Q: What does DFT-r2SCAN give for MoN2 (Fd-3m, no. 227)?
A: The volume per atom is 25.4 A^3/atom.

Q: What does DFT-r2SCAN give for Pd4Mn3 (I4/mmm, no. 139)?
A: The volume per atom is 14.8 A^3/atom.

Q: What does PBE0 give for Sr24Ca7PtO32 (Amm2)?
A: The volume per atom is 16.4 A^3/atom.

Q: What does r2SCAN+U give for CuCe4Na4Rb7F24 (P1, no. 1)?
A: The volume per atom is 18.3 A^3/atom.

Task: estimate the r2SCAN+D4 result for Cd2TeBr3 (P21/c, no. 14).
Answer: volume per atom 31.8 A^3/atom

Task: estimate the rev-vdW-DF2 result for SnGeO4 (Cmmm, no. 65).
Answer: volume per atom 10.9 A^3/atom

Q: What does DFT-r2SCAN give for Co3Fe13 (P4/mmm, no. 123)?
A: The volume per atom is 11.5 A^3/atom.

Task: estimate the DFT-r2SCAN result for Zr4CN (C2/m, no. 12).
Answer: volume per atom 16.9 A^3/atom

Q: What does DFT-r2SCAN give for GaAl31N32 (P-43m)?
A: The volume per atom is 10.5 A^3/atom.

Task: estimate the DFT-r2SCAN result for Cd4Cu7Ge (P-1, no. 2).
Answer: volume per atom 14.7 A^3/atom

Q: What does DFT-r2SCAN give for ZrCu6Si2 (P4/mmm)?
A: The volume per atom is 13.1 A^3/atom.

Q: What does DFT-r2SCAN give for Ca2LaIr (Cmcm)?
A: The volume per atom is 31.7 A^3/atom.

Task: estimate the DFT-r2SCAN result for Rh4Fe3Ge (Im-3m, no. 229).
Answer: volume per atom 13.3 A^3/atom

Q: What does DFT-r2SCAN give for Pt5AgSe8 (F-43m, no. 216)?
A: The volume per atom is 21.5 A^3/atom.

Q: What does HSEsol give for BiO2 (C2/c)?
A: The volume per atom is 13.7 A^3/atom.
Experimentally, it has a volume of 13.98 Å³/atom (diffraction).

Q: What does DFT-r2SCAN give for Cu2Ba3O5 (Immm, no. 71)?
A: The volume per atom is 16.2 A^3/atom.

Q: What does vdW-DF3-opt2 give for Ca3Cu2Pb2P4 (P-3m1)?
A: The volume per atom is 22.2 A^3/atom.

Task: estimate the r2SCAN+rVV10 result for Mg4Te3Se (P-4m2, no. 115).
Answer: volume per atom 31.4 A^3/atom

Q: What does r2SCAN+rVV10 give for Al5Sb3Te3 (Pmm2, no. 25)?
A: The volume per atom is 30.6 A^3/atom.

Task: estimate the DFT-r2SCAN result for Ni2MgO4 (I41/amd, no. 141).
Answer: volume per atom 9.9 A^3/atom

Q: What does DFT-r2SCAN give for TiZr3Mg2C2 (R3m, no. 160)?
A: The volume per atom is 18.0 A^3/atom.

Task: estimate the DFT-r2SCAN result for Ga3PdNd (I-4m2, no. 119).
Answer: volume per atom 19.0 A^3/atom

Q: What does HSEsol give for In8Ag8OTe7Se8 (C2, no. 5)?
A: The volume per atom is 28.5 A^3/atom.

Task: estimate the r2SCAN+rVV10 result for Mn5Co3 (Cmmm).
Answer: volume per atom 12.1 A^3/atom

Task: estimate the r2SCAN+U result for CrSbF10 (P21/c, no. 14).
Answer: volume per atom 14.0 A^3/atom

Q: What does DFT-r2SCAN give for TiMg2O4 (P4322, no. 95)?
A: The volume per atom is 10.7 A^3/atom.

Task: estimate the r2SCAN+rVV10 result for GaGeS3 (P-31m).
Answer: volume per atom 20.6 A^3/atom

Task: estimate the DFT-r2SCAN result for Ag2Cu3 (P4/nmm, no. 129).
Answer: volume per atom 13.8 A^3/atom

Task: estimate the DFT-r2SCAN result for Ti6SiN4 (Cmcm, no. 63).
Answer: volume per atom 11.1 A^3/atom

Task: estimate the DFT-r2SCAN result for ZrTiAg (P4/nmm).
Answer: volume per atom 19.1 A^3/atom

Q: What does r2SCAN+D4 give for Bi2Ge3Se6 (R3m, no. 160)?
A: The volume per atom is 25.9 A^3/atom.

Q: What does DFT-r2SCAN give for CuZrSi (Pnma, no. 62)?
A: The volume per atom is 15.4 A^3/atom.